| Formula | Symmetry | Case | Method | Remark | Result | observed |
|---|---|---|---|---|---|---|
| zinc-blende MgSe | F-43m | - | r²SCAN | - | average electronic part of the relative permittivity 4.240; directionally averaged long-wavelength refractive index 2.059; double refraction (ne − no) 0.000 | MgSe (phase not stated): refractive index = 2.44 (at 589 nm); MgSe (rock salt, Fm-3m): electronic permittivity = 5.9 |
| As4Rh4SSe3 | Cm | - | r²SCAN | - | lattice parameter a 9.724 Å; cell length b 7.453 Å; lattice parameter c 7.645 Å; mass per unit volume 7.565 g/cm^3; mean distance to the closest neighbouring atom 2.420 Å; β angle of the conventional unit cell 129.0 degrees | - |
| wurtzite CdTe | P63mc | at 4 GPa | r²SCAN | - | mean atomic volume 32.5 Å³ per atom | CdTe (F-43m) at ambient pressure: volume = 34.01 Å³/atom (diffraction) |
| TiFeCoIn intermetallic | F-43m | - | LDA | - | C44 104.8 GPa; polycrystalline Poisson's ratio ν (Hill average) 0.298; isotropic aggregate VP 6.129 km/s; polycrystalline transverse sound velocity 3.289 km/s; θD from the mean sound velocity 466.7 K | - |
| LuInS2 | R3m | - | r2SCAN0 | - | calculated band gap 2.18 eV | - |
| Ba2Au intermetallic | P-3m1 | - | r2SCAN+SOC | - | E_f -0.56 eV per atom | - |
| rhombohedral double perovskite Ba2BiO6Ta | - | external pressure of 15 GPa | GGA-PBEsol | - | mean atomic volume 14.2 Å³ per atom | - |
| CaO3 (calcium oxide) | Aea2 | (001) in-plane biaxial strain of +1.5% | LDA | - | static dielectric constant 10.5 | - |
| ZrInSn2 | P4/mmm | - | GGA-PBEsol | - | mean atomic volume 22.8 Å³ per atom | - |
| CdCu2SeSnTe3 | Cm | uniaxial strain ε = -1.5% along [010] | LDA | - | density of states within about 0.2 eV of the Fermi energy 0.061 states/eV per atom; strain-induced change in total energy 1.276 meV/atom; axial stress under uniaxial loading (tensile positive) -0.967 GPa | - |
| GaGe3H12N | R3m | - | HSE06+D3 | - | mass per unit volume 2.378 g/cm^3; mean distance to the closest neighbouring atom 1.556 Å; lattice parameter a 10.48 Å; lattice parameter c 6.906 Å; ⟨d⟩ from the Ge site to its 3 NNs 1.521 Å | - |
| FeSi-type AlPt | - | (111) in-plane biaxial strain of -0.8% | GGA-PBEsol | - | lowest Γ-point phonon frequency excluding acoustic modes (imaginary reported as negative) 100.8 1/cm | - |
| Nb2S (niobium sulfide) | P4/nmm | uniaxial strain ε = +1% along [110] | GFN1-xTB (tight binding) | doubtful: it relaxed to a cell whose proportions differ from the given one's by over 8% | calculated band gap 0.00 eV | - |
| CsRbMg2P2 (cesium rubidium magnesium phosphide) | P4mm | - | GGA-PBEsol | - | reciprocal of the direction-averaged inverse hole effective mass 0.734 m₀; VRH shear modulus G 18.04 GPa; E_VRH 43.32 GPa; C11 68.96 GPa; C12 8.21 GPa | - |
| Sc2HfN3 (scandium hafnium nitride) | Immm | - | GGA-PBEsol | - | lowest Γ-point phonon frequency excluding acoustic modes (imaginary reported as negative) 186.9 1/cm | - |
| Ta4CoSi | I422 | - | r²SCAN | - | mean atomic volume 15.7 Å³ per atom | - |
| Ca2LaNi intermetallic | P4mm | - | r²SCAN | - | E_f -0.04 eV per atom | - |
| Al3BrHg3I2S3 | P31m | - | SOGGA | doubtful | me* 0.31 m₀ | - |
| Ta2Nb3Ge (tantalum niobium germanide) | R-3m | - | GGA-PBEsol | - | E_f -0.04 eV per atom | - |
| Y2S3 | C2/m | - | r²SCAN | - | average electronic part of the relative permittivity 5.415; directionally averaged long-wavelength refractive index 2.327 | Y2S3 (P21/m): refractive index = 2.61 (at 589 nm) |
| Ca3S2Te | P-3m1 | (0001) in-plane biaxial strain of -2.25% | GGA-PBEsol | - | lowest Γ-point phonon frequency excluding acoustic modes (imaginary reported as negative) 97.96 1/cm; Tr(κL)/3 at room temperature 7.066 W m-1 K-1; phonon thermal conductivity perpendicular to the c-axis at room temperature 7.488 W m-1 K-1; c-axis κ_lat at room temperature 6.223 W m-1 K-1; directionally averaged lattice thermal conductivity at room temperature without isotope scattering 7.295 W m-1 K-1 | - |
| AgCNS | Pnnm | - | GGA-PBEsol | - | E_f 0.25 eV per atom | AgCNS (thiocyanate, C2/c): formation enthalpy = 21 kcal/mol (298 K) |
| TaNb2Cr2Mo intermetallic | Cmmm | - | LDA | - | density of states within about 0.2 eV of the Fermi energy 0.741 states/eV per atom | - |
| Nb2TaMo2 intermetallic | I4/mmm | - | r²SCAN | - | e-ph resistivity at room temperature (I ∥ ab) 7.681 micro-ohm cm; ρph(300 K) along c 10.22 micro-ohm cm; electron-phonon coupling constant λ 0.455; electron mean free path at room temperature 8.568 nm | - |